Calculated properties

CuScF4 in Cmmm, at 1 GPa | PBE | calculated band-gap energy: 0.91 eV
La2O2Te in I4/mmm | HSE06 | calculated band-gap energy: 2.86 eV
ordered Ge0.25Si0.75O2 in P3, #143, P = 1.5 GPa | PBEsol | calculated band-gap energy: 4.76 eV
Al2CO in P-6m2 | HSE06 | calculated band-gap energy: 2.95 eV
Bi2Os2O7 in Fd-3m, +0.75% biaxial strain in the (001) plane | r2SCAN | calculated band-gap energy: 0.00 eV
InCl3, two-dimensional crystal, keeping the InBr3 lattice | HSE06@PBE | calculated band-gap energy: 4.81 eV
anatase-type ZrO2 | HSE06@PBE | calculated band-gap energy: 5.83 eV [experimental value: ZrO2 (P21/c): band gap = 5.5 eV]
PbH2 in Pnma, #62 | PBE | calculated band-gap energy: 1.40 eV
SnZnS2 in Pm, #6, +2% strain applied along the [100] axis | r2SCAN+rVV10 | calculated band-gap energy: 0.00 eV
ZrGe2O6 in C222, #21 | PBE | calculated band-gap energy: 3.93 eV
TiO2 in Fm-3m, on the lattice of ZrO2 | HSE06 | calculated band-gap energy: 2.36 eV [experimental value: unstrained TiO2 (phase not stated): band gap = 3.2 eV]
NaCl-type LiH, -1.6% strain applied along the [111] axis | GW (G0W0@LDA) | calculated band-gap energy: 4.61 eV
ordered SnPbSe0.5Te1.5 in Pm, #6 | HSE06@PBE | calculated band-gap energy: 0.67 eV
ScNbO4 in P-4m2, #115 | GW (G0W0@PBE) | calculated band-gap energy: 2.90 eV [experimental value: ScNbO4 (P2/c): optical gap = 4.8 eV (from a fit with excitons, not a Tauc plot, at room temperature, by diffuse reflectance, on a powder)]
BeZn3S4 in P3m1, +2% biaxial strain in the (11-20) plane, other dimensions held | PBE0@PBE | calculated band-gap energy: 4.26 eV
PbI2, two-dimensional crystal | PBE0@PBE | calculated band-gap energy: 3.93 eV
monoclinic In2Ge2O7, +1% strain applied along the [001] axis | r2SCAN+rVV10 | calculated band-gap energy: 2.75 eV [experimental value: unstrained In2Ge2O7 (C2/m): band gap = 4.43 eV]
ordered Ge0.75Si0.25 in Cm, #8 | HSE03 | calculated band-gap energy: 0.75 eV
HfNiSi2 in Pmma, #51, P = 12 GPa | BLYP | calculated band-gap energy: 0.00 eV
MgZn2O3 in Imm2, #44, -2.4% strain applied along the [001] axis | HSE06@PBE | calculated band-gap energy: 3.30 eV [experimental value: MgZn2O3 (alloy, P63mc): band gap = 3.99 eV (film, optical transmission)]
MnP-type NiSi in Pnma, -2% biaxial strain in the (001) plane | PBEsol | calculated band-gap energy: 0.00 eV [experimental value: unstrained NiSi (Pnma): band gap = 0 eV (metallic, no gap)]
HfSi2C3 in P63mc | HSE06 | calculated band-gap energy: 1.72 eV
ordered In0.5Sc0.5N in P3m1, #156, P3m1 chemical order, 12% hetero-pairs | PBE | calculated band-gap energy: 0.68 eV
AlB4N5 in R3m, #160, (10-10) in-plane biaxial strain of -2% | GFN1-xTB (tight binding) | calculated band-gap energy: 1.39 eV